{"formula": "paramelaconite (Cu₄O₃)", "experiment": "ordered moment 0.46 μB (for Cu, on Cu²⁺, the only magnetic site, by neutron diffraction, on a natural single crystal)", "xc": "r²SCAN", "electronic DOS in a window of about ±0.4 eV centered on the Fermi energy [states/eV per atom]": 0.173, "spin polarization near EF [%]": -7.75, "maximum site-projected spin moment [Bohr magnetons]": 0.627}
{"formula": "tetragonal Sr₂NiO₂Cl₂", "sg": "I4/mmm, no. 139", "case": "magnetic moments reversed on every other (110) plane", "xc": "r²SCAN", "electronic DOS in a window of about ±0.4 eV centered on the Fermi energy [states/eV per atom]": 0.488, "maximum site-projected spin moment [Bohr magnetons]": 0.000}
{"formula": "Os3O6Br5Cl", "sg": "Fmm2", "case": "+2% uniaxial strain along [100]", "xc": "r²SCAN+rVV10", "electronic DOS in a window of about ±0.4 eV centered on the Fermi energy [states/eV per atom]": 0.665}
{"formula": "orthorhombic HfRuGe", "sg": "Pnma, no. 62", "case": "under biaxial strain of +1% in the (100) plane", "xc": "SOGGA", "electronic DOS in a window of about ±0.4 eV centered on the Fermi energy [states/eV per atom]": 0.428}
{"formula": "orthorhombic Pb₃MgHg₂Te₆", "sg": "Cmmm, no. 65", "xc": "PBEsol", "electronic DOS in a window of about ±0.4 eV centered on the Fermi energy [states/eV per atom]": 0.301}
{"formula": "Y3Pd2In7", "sg": "R-3m", "xc": "r²SCAN", "electronic DOS in a window of about ±0.4 eV centered on the Fermi energy [states/eV per atom]": 0.468}
{"formula": "cubic Au₄ZnCdO₈", "sg": "F4̄3m, no. 216", "xc": "PBEsol", "remark": "doubtful: the cells may be in different spin or electronic states, so their differences needn't come from the stated change", "electronic DOS in a window of about ±0.4 eV centered on the Fermi energy [states/eV per atom]": 0.863}
{"formula": "hexagonal ordered InP₀.₅As₀.₅", "sg": "P6̄m2, no. 187", "xc": "r²SCAN", "electronic DOS in a window of about ±0.4 eV centered on the Fermi energy [states/eV per atom]": 0.335, "energy per atom referenced to the P3̄m1-ordered phase with 12% unlike pairs [meV atom⁻¹]": 1.140}
{"formula": "Mn5Ga2Ge", "sg": "I-4m2", "case": "-1% biaxial strain in the (001) plane", "xc": "PBEsol", "remark": "not the ground state", "electronic DOS in a window of about ±0.4 eV centered on the Fermi energy [states/eV per atom]": 1.036, "maximum site-projected spin moment [Bohr magnetons]": 2.460, "energy difference ΔE with respect to the unstrained lattice [meV atom⁻¹]": 0.826, "half-trace of the in-plane stress tensor (compression negative) [GPa]": -1.257}
{"formula": "tetragonal Co₄Pt", "sg": "I4/m, no. 87", "case": "spin spiral with a rotation angle of 120°", "xc": "vdW-DF-cx", "electronic DOS in a window of about ±0.4 eV centered on the Fermi energy [states/eV per atom]": 2.134, "maximum site-projected spin moment [Bohr magnetons]": 0.943, "ΔE with respect to the parallel-spin start [meV per Co atom]": 170.1}
{"formula": "rhombohedral FeIn₂SnO₆", "sg": "R3̄, no. 148", "case": "NSP calculation", "xc": "PBEsol", "electronic DOS in a window of about ±0.4 eV centered on the Fermi energy [states/eV per atom]": 0.581, "E − EFM (reference started ferromagnetic) [meV per Fe atom]": 488.5}
{"formula": "rhombohedral Nb₇Ni", "sg": "R3̄m, no. 166", "xc": "LDA", "electronic DOS in a window of about ±0.4 eV centered on the Fermi energy [states/eV per atom]": 0.995}